First-principles data

Compound, Symmetry, Case, Functional, Remark, Result, expt.
n = 3 Ruddlesden–Popper O10Sr4Ti3, -, Al_i defect, a hydrogen-like model (on r2SCAN's band mass), a hydrogen-like estimate, "donor depth below Ec 0.00 eV; ionization energy of the deepest defect level, measured from the nearer band edge 0.01 eV", -
(112)-oriented BiSn2Sr5 surface, I4/mcm, -, GGA-PBEsol, -, work function Φ 2.38 eV, -
(001)-oriented Ag4GaZn surface, Pnma, -, RPBE, -, surface energy 0.59 J m-2, -
Ba3Sb3Sc, P21/c, -, HSE06 with spin-orbit coupling, -, "Eg,dir − Eg (HSE06+SOC) 0.04 eV; SOC-induced band gap narrowing (HSE06) 0.04 eV", -
O4SeSiTb2, Pbcm, -, r²SCAN, -, modulus of rigidity 68 GPa; E 171 GPa, -
1T-titanium ditelluride, P-3m1, -, r2SCAN+D4, -, mean atomic volume 27.7 A^3/atom, volume 26.76 Å³/atom (diffraction)
MgN2Zr, I41/amd, -, r²SCAN, -, elongation of the equilibrium crystal shape 1; equilibrium crystal shape (ECS) flatness 1.01; Wulff area ratio A_{hkl}/A_total for the dominant form 42 %; ⟨γ⟩_Wulff 1.352 J m-2; formation energy at a particle size of 5 nm -1.473 eV per atom; Wulff shape sphericity Ψ 0.85, -
IrMoTi3, I4mm, -, r²SCAN, -, E_form -0.48 eV per atom, -
Zr8Mo15O60(SeO4), Cm, -, rev-vdW-DF2, -, magnetization M 0.00 μB per atom, -
SrAu5Zn, Imm2, -, r²SCAN, -, density 13.70 g cm⁻³; cohesive energy per atom 3.36 eV per atom; total DOS at the Fermi energy 0.27 per eV per atom, -
Ge4Mn12N3, P4/m, -, r²SCAN, the magnetic order is undecided, magnetization M 0.00 μB per atom, -
silver indium selenide (AgInSe2), R-3m, (10-17) facet, r²SCAN, -, surface energy 0.33 J m-2, -
YAl31Sb16P16, C2, -, HSEsol, -, computed fundamental gap including spin–orbit effects 1.64 eV; density 3.59 g cm⁻³; formation energy with respect to competing phases 65 meV/atom, -
CPbZr3, Pm-3m, -, r2SCAN+rVV10, -, density 8.55 g cm⁻³; formation energy with respect to competing phases 175 meV/atom; cohesive energy per atom 6.28 eV per atom; total DOS at the Fermi energy 0.62 per eV per atom, -
Na2ZnSnS4, I-4, -, PBE0, -, computed min. direct gap 3.88 eV; density 2.98 g cm⁻³; formation energy with respect to competing phases 5 meV/atom, band gap 3.1 eV (tetragonal)
(110)-oriented Ag2GaInTe4 surface, I-4, -, r²SCAN, -, r2SCAN molecular adsorption energy of H2 -0.06 eV, -
(201)-oriented Al2Ir surface, Pnma, -, r²SCAN, -, work function Φ 4.23 eV, -
(10-14)-oriented C2ThU surface, R-3m, -, r²SCAN, -, work function Φ 2.13 eV, -
(112)-oriented Be2GeN4Si surface, I-4, -, r²SCAN, may be polar, surface energy 3.11 J m-2, -
BiNi7S16, R-3, -, r²SCAN, -, density 4.73 g cm⁻³; formation energy with respect to competing phases 89 meV/atom; cohesive energy per atom 3.75 eV per atom, -
AlGa2N3, Cmc21, -, HSE, -, magnetization M 0.00 μB per atom, -
Ba3Bi2Te2S4, R-3m, -, vdW-DF-cx, -, mean atomic volume 31.5 A^3/atom, -
Cl2KNa, R-3m, -, r²SCAN, -, K0 23 GPa, -
IrMn3Zr2, R-3m, -, r²SCAN, the magnetic order is undecided, magnetization M 0.41 μB per atom, -
(100)-oriented MgS2Zn surface, Pna21, -, r2SCAN+rVV10, -, surface energy 0.67 J m-2, -
RbS2Sb, P-1, -, r2SCAN+rVV10, -, modulus of rigidity 12 GPa; E 30 GPa, -
AgF3Mg, Pnma, -, r2SCAN+rVV10, -, computed min. direct gap 2.70 eV, -
Hf2CdN, P63/mmc, -, r²SCAN, -, K0 144 GPa, -
AsScTe, Pnma, -, r2SCAN+D4, -, magnetization M 0.00 μB per atom, -
Hf7LiN8, Fm-3m, -, r²SCAN, -, E_form -1.87 eV per atom, -
CrTa2, I4/mmm, -, DFT-LDA, -, density 15.20 g cm⁻³; formation energy with respect to competing phases 52 meV/atom; total DOS at the Fermi energy 1.11 per eV per atom, -
silver gallium telluride (AgGaTe2), I-42d, -, r²SCAN, -, elongation of the equilibrium crystal shape 1.16; equilibrium crystal shape (ECS) flatness 1; Wulff area ratio A_{hkl}/A_total for the dominant form 44 %; ⟨γ⟩_Wulff 0.30 J m-2; Wulff shape sphericity Ψ 0.92, -